DFT results

DFT-r2SCAN run on B2 GaIr finished: volume = 13.9 Å^3/atom; vs measured: volume 13.55 Å³/atom (diffraction)
RPBE run on Pd finished: bulk modulus = 148 GPa; vs measured: bulk modulus 182 GPa (293 K)
HSE06@PBE run on CaCl2-type CaBr2, +1% strain applied along the [010] axis finished: computed Eg (direct) = 5.936 eV
MACE-MPA-0+D3(BJ) (machine-learned potential) run on GaAl2In9Te3Se9 (space group #157), biaxial ε∥ = +2%, (0001) plane finished: volume = 31.2 Å^3/atom
DFT-PBE run on SnSi3O8 (space group Cmmm) finished: harmonic mean of the directional hole effective masses = 1.409 mₑ
DFT (LDA) run on hexagonal diamond Si (space group #194), biaxial ε∥ = +1%, (10-10) plane finished: minimum optical phonon frequency ω_min at the Γ point (imaginary modes negative) = 103.4 cm⁻¹
DFT-HSE06 run on BaPbTi2O6 (space group Pmm2) finished: computed Eg (direct) = 4.048 eV
DFT-PBEsol run on WMoSe3Te, sheet, +1.5% uniaxial strain in its plane, at right angles to a shortest lattice vector finished: effective mass of electrons = 0.50 mₑ
MACE-MPA-0 (machine-learned potential) run on FeMnB (space group Fmmm) finished: formation enthalpy = -0.35 eV per atom
DFT-PBE run on SrBaF2Cl2 (space group #74), +1% uniaxial deformation along [010], cell otherwise fixed finished: average nearest-neighbour interatomic distance = 2.774 angstrom, distance from barium to the closest atom in its first coordination shell = 2.686 angstrom, maximum distance from Ba to its first-shell neighbors = 2.686 angstrom
DFT-r2SCAN run on cubic SnBaO3 (remark: doubtful: it includes the strain energy of another functional's geometry) finished: formation enthalpy = -2.50 eV per atom
revTPSS run on RuZrHf2N4 (space group #47), biaxial ε∥ = +1.6%, (001) plane finished: DOS within ~0.2 eV of EF = 0.339 states/eV per atom
DFT-r2SCAN run on VSeO4 (space group #14), spins antiparallel between neighbouring (010) planes finished: volume = 12.9 Å^3/atom
DFT-PBE run on GePbC2 (space group R3m) finished: mass density = 6.932 g/cm^3, average nearest-neighbour interatomic distance = 1.858 angstrom, unit cell dimension a = 3.350 angstrom, lattice parameter c = 22.46 angstrom, average Pb-site bond length (3 nearest neighbors) = 2.608 angstrom
DFT-PBEsol run on HfPdPb (space group Cmcm), at 10 GPa (remark: doubtful: the average over energy may be far from the value at the Fermi level itself, and can even change the other way) finished: DOS within ~0.4 eV of EF = 0.582 states/eV per atom
GLLB-SC run on AlBiO3 (space group #160), 2.5 GPa finished: harmonic mean of the directional hole effective masses = 1.049 mₑ
DFT-PBE run on AuNi3 (space group #65), lattice parameters set to Ni3Cu values finished: average nearest-neighbour interatomic distance = 2.347 angstrom, average Au-site bond length (10 nearest neighbors) = 2.536 angstrom
PBE+D3(BJ) run on TaBiSe4 (space group #187), biaxial ε∥ = -1.5%, (0001) plane finished: strain perpendicular to the (0001) plane = 0.877 %
DFT-HSE06 run on LiPOS (space group #156), lattice parameters set to LiVOS values finished: computed band-gap energy = 0.83 eV
DFT-PBEsol run on TiN, lattice parameters set to ZrN values finished: DOS within ~0.2 eV of EF = 0.592 states/eV per atom, Fermi velocity averaged over the Fermi surface = 5.448 10⁵ m/s
DFT (LDA) run on Fe4P (space group #221) finished: mass density = 6.610 g/cm^3, average nearest-neighbour interatomic distance = 2.165 angstrom, unit cell dimension a = 3.998 angstrom, average P-site bond length (6 nearest neighbors) = 1.999 angstrom; vs measured: Fe4P (amorphous): density 7.13 g/cm³
PET-OMat-S (machine-learned potential) run on Nb2LiNaO6 (space group #146), biaxial ε∥ = -1.5%, (11-20) plane finished: elastic strain energy = 2.221 meV atom⁻¹, average of the two in-plane principal stresses (tension taken as positive) = -1.911 GPa
GFN1-xTB (tight binding) run on wurtzite GaN (space group P63mc), +0.5% biaxial strain in the (0001) plane finished: volume = 13.1 Å^3/atom; vs measured: unstrained GaN (P63mc): volume 11.52 Å³/atom (diffraction)
CHGNet 0.3.0+D3(BJ) (machine-learned potential) run on half-Heusler BiPtY finished: minimum optical phonon frequency ω_min at the Γ point (imaginary modes negative) = 73.58 cm⁻¹